* B7N4P3 in R3m, +1.5% biaxial strain in the (0001) plane: PBEsol unit cell dimension a 2.884 angstrom, unit cell dimension c 49.15 angstrom, mass density 3.161 g/cm^3, mean nearest-neighbour distance 1.661 angstrom, shortest P–neighbor distance in the first coordination shell 1.828 angstrom, distance from phosphorus to the furthest atom in its first coordination sphere 1.962 angstrom
* CsRbGe₂Cl₆ in P4/mmm: PBEsol unit cell dimension a 5.186 angstrom, unit cell dimension c 10.43 angstrom, mass density 3.412 g/cm^3, mean nearest-neighbour distance 2.808 angstrom
* caesium lead fluoride in R3c: PBEsol unit cell dimension a 6.831 angstrom, unit cell dimension c 16.11 angstrom, mass density 6.078 g/cm^3, mean nearest-neighbour distance 2.486 angstrom; vs experimental value: a = 6.85, c = 16.12 Å (neutron powder diffraction); CsPbF3 (Pm-3m): density 6 g/cm³
* Li6CS in P-6m2, +3% biaxial strain in the (0001) plane: PBEsol (remark: doubtful) unit cell dimension a 4.090 angstrom, unit cell dimension c 7.152 angstrom, mean nearest-neighbour distance 2.195 angstrom, distance from carbon to the furthest atom in its first coordination sphere 2.594 angstrom
* K₂CrAuF₈ in Immm: PBE+U unit cell dimension a 5.389 angstrom, unit cell dimension b 6.404 angstrom, unit cell dimension c 11.85 angstrom
* TaNbN in Cm, -0.8% isotropic strain within the (001) plane: PBEsol unit cell dimension a 5.219 angstrom, unit cell dimension b 9.041 angstrom, unit cell dimension c 4.971 angstrom, mass density 12.23 g/cm^3, mean nearest-neighbour distance 2.134 angstrom, shortest Ta–neighbor distance in the first coordination shell 2.126 angstrom
* BaPbZr₂O₆ in Pmm2, -3.6% axial strain in the [100] direction: PBE unit cell dimension a 4.061 angstrom, unit cell dimension b 8.457 angstrom, unit cell dimension c 4.349 angstrom, mass density 6.925 g/cm^3, mean nearest-neighbour distance 2.172 angstrom, shortest O–neighbor distance in the first coordination shell 1.997 angstrom
* Ba₂FeMoSe₆ in I4/m: PBEsol (remark: doubtful) unit cell dimension a 6.445 angstrom, unit cell dimension c 11.82 angstrom, mass density 6.087 g/cm^3, mean nearest-neighbour distance 2.610 angstrom, shortest Se–neighbor distance in the first coordination shell 2.355 angstrom, distance from selenium to the furthest atom in its first coordination sphere 2.677 angstrom
* Zr₃NiSi₄ in Pm, at a pressure of 7.5 GPa: PBEsol unit cell dimension a 5.087 angstrom, unit cell dimension b 3.780 angstrom, unit cell dimension c 6.523 angstrom, mass density 5.996 g/cm^3, mean nearest-neighbour distance 2.469 angstrom, mean first-shell distance ⟨R⟩ for the Zr site 2.878 angstrom
* SnGe₂SiO₈ in P1̄, +1% isotropic strain within the (001) plane: PBEsol unit cell dimension a 4.519 angstrom, unit cell dimension b 5.355 angstrom, unit cell dimension c 5.286 angstrom, mass density 5.944 g/cm^3, mean nearest-neighbour distance 1.852 angstrom, shortest O–neighbor distance in the first coordination shell 1.794 angstrom
* CdZnO₂ in Cm, +1% isotropic strain within the (001) plane: PBEsol unit cell dimension a 17.73 angstrom, unit cell dimension b 3.394 angstrom, unit cell dimension c 5.909 angstrom, mass density 6.248 g/cm^3, mean nearest-neighbour distance 2.027 angstrom, shortest Zn–neighbor distance in the first coordination shell 1.955 angstrom
* Ti₂SiGe in C2/m: r2SCAN unit cell dimension a 5.746 angstrom, unit cell dimension b 7.532 angstrom, unit cell dimension c 2.871 angstrom, mass density 5.351 g/cm^3, mean nearest-neighbour distance 2.623 angstrom, β (conventional cell) 101.1 °
* Ta4CoPt6Ge2 in Pbam: PBE unit cell dimension a 6.424 angstrom, unit cell dimension b 16.63 angstrom, unit cell dimension c 3.880 angstrom
* trinickel boride in Pnma: r2SCAN unit cell dimension a 5.154 angstrom, unit cell dimension b 6.556 angstrom, unit cell dimension c 4.338 angstrom, mass density 8.469 g/cm^3, mean nearest-neighbour distance 2.009 angstrom, shortest Ni–neighbor distance in the first coordination shell 2.009 angstrom; vs experimental value: a = 5.227, b = 6.613, c = 4.39 Å (powder XRD, on the paper's own axes), density 8.17 g/cm³ (298 K)
* BaCaF2Cl2 in P4mm, +0.8% uniaxial strain along [001]: LDA unit cell dimension a 4.026 angstrom, unit cell dimension c 6.942 angstrom, mass density 4.224 g/cm^3, mean nearest-neighbour distance 2.598 angstrom, shortest F–neighbor distance in the first coordination shell 2.350 angstrom, distance from fluorine to the furthest atom in its first coordination sphere 3.015 angstrom
* L10 NiFe in P4/mmm: PBE unit cell dimension a 2.513 angstrom, unit cell dimension c 3.583 angstrom, mass density 8.409 g/cm^3, mean nearest-neighbour distance 2.513 angstrom; vs experimental value: a = 2.533, c = 3.582 Å (tetrataenite, X-ray diffraction); NiFe (tetrataenite, P4/mmm): density 8.28 g/cm³
* ScInN₂ in P4/mmm, +1% axial strain in the [001] direction: PBEsol unit cell dimension a 3.205 angstrom, unit cell dimension c 4.646 angstrom, mass density 6.533 g/cm^3, mean nearest-neighbour distance 2.266 angstrom, shortest Sc–neighbor distance in the first coordination shell 2.266 angstrom, distance from scandium to the furthest atom in its first coordination sphere 2.323 angstrom
* Pt₃TeSSe₄ in Cm, at a pressure of 2 GPa: r2SCAN+D3(BJ) unit cell dimension a 11.92 angstrom, unit cell dimension b 3.748 angstrom, unit cell dimension c 8.240 angstrom, mass density 9.611 g/cm^3, mean nearest-neighbour distance 2.489 angstrom, shortest Se–neighbor distance in the first coordination shell 2.506 angstrom
* AgNiGe₂O₆ in C2/c: PBE+U unit cell dimension a 10.14 angstrom, unit cell dimension b 9.250 angstrom, unit cell dimension c 5.452 angstrom, β (conventional cell) 106.4 °
* MgMnOS in Cm: PBE unit cell dimension a 6.075 angstrom, unit cell dimension b 3.248 angstrom, unit cell dimension c 6.210 angstrom, mass density 3.777 g/cm^3, mean nearest-neighbour distance 2.221 angstrom, β (conventional cell) 114.0 °
* HfTi₄N₅ in Immm, at a pressure of 12 GPa: PBE unit cell dimension a 3.011 angstrom, unit cell dimension b 4.264 angstrom, unit cell dimension c 15.06 angstrom, mass density 7.556 g/cm^3, mean nearest-neighbour distance 2.104 angstrom, shortest N–neighbor distance in the first coordination shell 2.091 angstrom
* BiFeO3 in P4mm, at 2 GPa: rev-vdW-DF2 unit cell dimension a 3.704 angstrom, unit cell dimension c 4.669 angstrom, mass density 8.111 g/cm^3, mean nearest-neighbour distance 1.991 angstrom; vs experimental value: BiFeO3 (R3c) at ambient pressure: density 8.37 g/cm³
* manganese monotelluride in Cmcm, +3% isotropic strain within the (001) plane: PBEsol unit cell dimension a 4.048 angstrom, unit cell dimension b 7.568 angstrom, unit cell dimension c 5.724 angstrom, mass density 6.913 g/cm^3, mean nearest-neighbour distance 2.787 angstrom, shortest Te–neighbor distance in the first coordination shell 2.787 angstrom; vs experimental value: unstrained MnTe (hexagonal, P63/mmc): density 6 g/cm³ (298 K)
* CdZnTe₂ in P3m1: PBE unit cell dimension a 4.509 angstrom, unit cell dimension c 7.458 angstrom, mass density 5.475 g/cm^3, mean nearest-neighbour distance 2.729 angstrom